We ran HSE06 on a manganese-on-aluminum substitution (Mn_Al) in w-aluminum nitride (1/36 substitution) and found that its lattice parameter a is 3.114 Å, its lattice parameter c is 4.960 Å, its avg. dopant–NN distance (4 neighbors) is 1.962 Å and its ΔV/V (per-atom volumes) is 0.377 %.
We ran HSE06 on Rb2PdN2O4Cl2 [Cmce] and found that its lattice parameter a is 15.22 Å, its lattice constant b is 7.727 Å and its lattice parameter c is 8.183 Å. In the lab, Rb2PdN2O4Cl2 (Cmce) shows a = 15.123, b = 7.75, c = 7.776 Å (diffraction, on the paper's own axes).
When Cd5HgSbSe5 [R3] (closely spaced impurity pair) is calculated with r2SCAN, the lattice parameter a is 7.501 Å, the lattice parameter c is 44.02 Å and the minimum distance between the two antimony atoms is 4.330 Å.
When Au2AgZn4 [R-3m] is calculated with r2SCAN, the lattice parameter a is 4.383 Å, the lattice parameter c is 20.91 Å, the theoretical density is 10.93 g cm⁻³, the average nearest-neighbor distance is 2.591 Å and the shortest nearest-neighbor distance is 2.558 Å.
We ran r2SCAN on a selenium-on-sulfur substitution (Se_S) (site 2 of 2) in a sheet of ordered W0.75Mo0.25STe (1/12 substitution) and found that its lattice parameter a is 3.374 Å, its lattice constant b is 11.65 Å, its out-of-plane distance between the outermost atoms is 3.675 Å, its avg. dopant–NN distance (3 neighbors) is 2.555 Å and its ΔA_atom/A_atom is 0.345 %.
When an oxygen-on-carbon substitution (O_C) (site 4 of 5) in Ta5TiC5Si [Cm] (doped with 6.67% oxygen) is calculated with r2SCAN, the lattice parameter a is 10.39 Å, the lattice constant b is 3.102 Å, the lattice parameter c is 10.09 Å, the avg. dopant–NN distance (5 neighbors) is 2.219 Å and the ΔV/V (per-atom volumes) is -1.066 %.
When ordered Zr0.2Ti0.8S2 [P-3m1] is calculated with r2SCAN+D3(BJ), the lattice parameter a is 3.464 Å and the lattice parameter c is 28.58 Å.
When Ti3CuAl8 [Imm2] is calculated with r2SCAN, the lattice parameter a is 3.871 Å, the lattice constant b is 3.949 Å and the lattice parameter c is 24.00 Å.
When hcp magnesium [P6_3/mmc] is calculated with r2SCAN (remark: doubtful: the k-mesh, or the interpolation on it, may be too coarse), the lattice parameter a is 3.182 Å and the lattice parameter c is 5.108 Å. In experiments on Mg (P63/mmc), a = 3.202, c = 5.208 Å (hcp, powder, 300 K, energy-dispersive synchrotron XRD).
We ran r2SCAN+D3(BJ) on La substituting for Hf (site 1 of 2) in HfSnS4 [P3m1] (1 in 6) and found that its lattice parameter a is 3.663 Å, its lattice parameter c is 23.69 Å, its avg. dopant–NN distance (6 neighbors) is 2.934 Å and its ΔV/V (per-atom volumes) is 0.456 %.
We ran r2SCAN on B1 tantalum carbide and found that its lattice parameter a is 13.39 Å. In experiments on it, a = 4.445 Å (rock salt).
When an indium-on-germanium substitution (In_Ge) (site 4 of 4) in Ge4C [P-1] (1/24 substitution) is calculated with r2SCAN, the lattice parameter a is 3.640 Å, the lattice constant b is 5.365 Å, the lattice parameter c is 9.859 Å, the avg. dopant–NN distance (4 neighbors) is 2.528 Å and the ΔV/V (per-atom volumes) is 1.286 %.
When ScCu4Ga3O8 [P2/m] is calculated with r2SCAN, the lattice parameter a is 5.245 Å, the lattice constant b is 3.030 Å and the lattice parameter c is 11.42 Å.
We ran r2SCAN on a vanadium-on-tin substitution in Au5Sn [R32] (1/4 substitution) and found that its lattice parameter a is 5.074 Å, its lattice parameter c is 14.61 Å, its avg. dopant–NN distance (12 neighbors) is 2.886 Å and its ΔV/V (per-atom volumes) is -1.506 %.
When TiMnCoGa [F-43m] is calculated with r2SCAN (remark: doubtful), the lattice parameter a is 6.003 Å.
We ran r2SCAN on Mg2NiAg [P4/mmm] and found that its lattice parameter a is 3.077 Å, its lattice parameter c is 6.700 Å, its theoretical density is 5.631 g cm⁻³, its average nearest-neighbor distance is 2.692 Å and its shortest nearest-neighbor distance is 2.635 Å.